Pb2ZrSnO6 (space group P4mm) | HSE06@PBE | theoretical minimum direct band gap: 3.710 eV
PtAsF, sheet, uniaxial strain ε_yy = +1.5%, y in-plane and ⊥ shortest lattice vector | GGA-PBEsol | theoretical minimum direct band gap: 2.042 eV
GaAl2N3 (space group Immm), +1% biaxial strain in the (001) plane | HSE06@PBE | theoretical minimum direct band gap: 3.888 eV [experiment: GaAl2N3 (alloy, P63mc): band gap 4.87 eV (film, optical transmittance and reflectance)]
AlScLa2O6 (space group I4/m), -1% [100] uniaxial strain | GGA-PBEsol | theoretical minimum direct band gap: 3.415 eV